| compound | symmetry | case | functional | remark | computed band gap [eV] | experiment |
|---|---|---|---|---|---|---|
| HgZnS2 | P3m1, #156 | +0.8% [0001] uniaxial strain | PBEsol+U | - | 0.22 | - |
| GeSi4 | C2/m, #12 | - | HSE06@PBE | - | 1.08 | Si0.8Ge0.2 (alloy, amorphous): optical gap = 1.62 eV (film, hydrogenated (a-Si1-xGex:H), glow discharge) |
| RbMgHBr2 | Pmmm, #47 | - | r2SCAN | - | 4.76 | - |
| In5GaTe4Se2 | - | 2D sheet, +3% in-plane biaxial strain | GLLB-SC | - | 2.01 | - |
| Ga3Al2N5 | R3m | - | HSE06 | - | 3.64 | Al0.4Ga0.6N (alloy, wurtzite, P63mc): band gap = 4.22 eV (film, 295 K, optical transmission) |
| Sn2GeSi | Pmm2, #25 | - | optB88-vdW | - | 0.00 | - |
| SrCaRu2O6 | I-42m, #121 | - | WC | - | 0.00 | - |
| BaSrMgReO6 | F-43m, #216 | - | PBEsol | - | 0.00 | - |
| β-NaFeO2-type ZnGeN2 | - | - | PBEsol | - | 1.91 | band gap = 3.4 eV (vapor-liquid-solid grown, photoluminescence) |
| In2AlP3 | P3m1, #156 | +1.6% [0001] uniaxial strain | HSE06 | - | 1.77 | - |
| W3NbSi8 | C2/m, #12 | - | PW91 | - | 0.00 | - |
| hexagonal Mg2Ni | P6222 | at 15 GPa | PBE | - | 0.00 | - |
| Sr2OBr2 | Cmmm, #65 | - | PBE | - | 3.21 | - |
| HfSSe | - | sheet, +3.2% uniaxial strain along a shortest lattice vector | PBE | - | 0.89 | - |
| InGa3Se3S | P3m1, #156 | at a pressure of 1 GPa | HSE06@PBE | - | 1.40 | - |
| Tl6NI3 | Fm-3m, #225 | - | PBEsol | - | 0.00 | - |
| sidorenkite (Na3MnCPO7) | - | - | PBEsol | - | 1.94 | - |
| ZnBi2TiO6 | Amm2, #38 | - | HSE06 | - | 4.04 | - |
| SrZrPt2Ga2 | Imm2, #44 | at a pressure of 0.5 GPa | r2SCAN | - | 0.00 | - |
| CsRbGa2BrCl5 | Imm2 | - | HSE06@PBE | - | 1.86 | - |
| Al3P2As | Imm2, #44 | - | HSE06@PBE | - | 2.16 | - |
| Si5Ge3 | P-43m, #215 | under uniaxial strain of -2.25% in the [110] direction, other dimensions fixed | GW (G0W0 from PBEsol) | - | 0.66 | - |
| TiMoSTe3 | P3m1, #156 | -1.5% [0001] uniaxial strain | r2SCAN+rVV10 | doubtful: so small a gap may close between the k-points | 0.05 | - |
| HfSnS2Se2 | P3m1, #156 | - | HSE06@PBE | - | 0.90 | - |
| Bi2VAsO8 | I-4, #82 | - | HSEsol | - | 3.64 | - |
| Ga2Al3P3As2 | Cm, #8 | - | PBE0@PBE | - | 2.74 | - |
| W2CrAlN2 | P4mm, #99 | (001) biaxial strain, ε = -1.5% | LDA | - | 0.00 | - |
| Ta3VO10 | Pm, #6 | at a pressure of 5 GPa | r2SCANh | - | 2.55 | - |
| NaLiI6O16 | P-4, #81 | at a pressure of 10 GPa | r2SCAN | - | 3.24 | - |
| LiAg3H4F8 | R-3m, #166 | - | PBE0@PBE | - | 4.71 | - |
| Cr3AuZn2 | P-3m1 | - | PBE | - | 0.00 | - |
| GaAlO3 | R3c, #161 | - | PBE0@PBE | - | 6.44 | GaAlO3 (alloy, R-3c): band gap = 6.45 eV (film, XPS energy-loss onset) |